{"compound": "In₂TeSe₄", "space_group": "I4/m", "system": "Seᵢ center", "method": "DD-RSH-CAM", "remark": "further charges may be stable", "(0/+2) level relative to the valence band maximum [eV]": 0.62, "(0/+2) level's depth below the conduction band minimum [eV]": 1.57, "(-2/0) level relative to the valence band maximum [eV]": 1.89, "(-2/0) level's depth below the conduction band minimum [eV]": 0.30}
{"compound": "Ni2In-type MnPtGa", "system": "Te at infinite dilution", "method": "r²SCAN", "remark": "it replaces Ga; with a chemical potential of -0.45 eV for the replaced atom", "solution enthalpy referenced to the pure solute element [eV]": 1.50}
{"compound": "SrTiO3", "space_group": "Imma", "system": "F on O's site, site 8g at 0.25 0.51 0.25", "method": "r2SCAN with HSE06 band edges", "remark": "By its imaginary polar vibration the perfect crystal would distort at 0 K, and these numbers are for the undistorted form", "(0/+1) level relative to the valence band maximum [eV]": 3.38, "(0/+1) level's depth below the conduction band minimum [eV]": 0.00}
{"compound": "Na₂VO(P₂O₇)", "space_group": "P2₁/c", "system": "(010) surface plane, terminated by Na over O and O, from the bulk band edges", "method": "r2SCAN+U", "electron affinity χ [eV]": 3.07}
{"compound": "TiAu₂Zn", "space_group": "Fm3̄m", "system": "(110) surface plane, terminated by TiAu₂Zn over TiAu₂Zn", "method": "r²SCAN", "perpendicular relaxation of the outermost titanium atoms away from the slab's central plane [Å]": -0.04, "perpendicular relaxation of the outermost gold atoms away from the slab's central plane [Å]": -0.03, "perpendicular relaxation of the outermost zinc atoms away from the slab's central plane [Å]": -0.10}
{"compound": "Ga₁.₉₁₇Co₀.₀₈₃O₃", "space_group": "C2/m", "system": "random substitutional alloy", "method": "r²SCAN", "ΔEf [eV atom⁻¹]": -2.05}
{"compound": "BaLu2O4", "space_group": "Pnma", "system": "interstitial Lu", "method": "DD-RSH-CAM", "remark": "further charges may be stable", "full width at half maximum of the emission band at room temperature for hole capture at charge +2 [eV]": 0.48}
{"compound": "MgO", "space_group": "Fm-3m", "system": "Al on Mg's site next to B on Mg's site", "method": "r²SCAN", "remark": "Al_Mg–B_Mg(-1) has rearranged away from the named sites; Al_Mg–B_Mg can rearrange into a lower defect", "(-1/+1) level relative to the valence band maximum [eV]": 4.99}
{"compound": "chalcopyrite AgAlSe2", "system": "Ho on Ag's site, in the growth that favours it most", "method": "r2SCAN with HSE06 band edges", "remark": "further charges may be stable", "midgap formation energy [eV]": 1.86}
{"compound": "InP₀.₁₁₁Sb₀.₈₈₉", "space_group": "F4̄3m", "system": "random substitutional alloy", "method": "HSE", "calculated Eg (with SOC) [eV]": 0.17, "calculated bowing parameter b of the energy gap [eV]": 1.05}
{"compound": "wurtz-stannite AgCd₂GaS₄", "system": "Si_Ga center", "method": "r2SCAN with HSE06 band edges", "remark": "further charges may be stable", "(0/+1) level relative to the valence band maximum [eV]": 2.19, "(0/+1) level's depth below the conduction band minimum [eV]": 0.03}
{"compound": "CaLu₂O₄", "space_group": "Pnma", "system": "neutral V_Ca center, Ca-rich conditions", "method": "r²SCAN", "energy of formation [eV]": 8.05}
{"compound": "Cd₂BeO₃", "space_group": "Cmc2₁", "system": "(310) surface plane, terminated by O over Cd", "method": "r²SCAN", "half the trace of the surface stress tensor (tensile positive) [N/m]": -0.7}
{"compound": "LiNb₃O₈", "space_group": "P2₁/c", "method": "r²SCAN", "average volume per atom [Å³/atom]": 11.5, "observed": "volume = 11.40 Å³/atom (diffraction)"}
{"compound": "Ca₂SbF", "space_group": "Cmce", "system": "(110) surface plane, terminated by Sb over Ca, from the bulk band edges", "method": "r2SCAN+rVV10", "IP [eV]": 3.62}
{"compound": "CrB-type PrNi", "system": "(010) surface plane, terminated by Pr over Ni", "method": "r²SCAN", "specific surface energy [J m⁻²]": 0.70}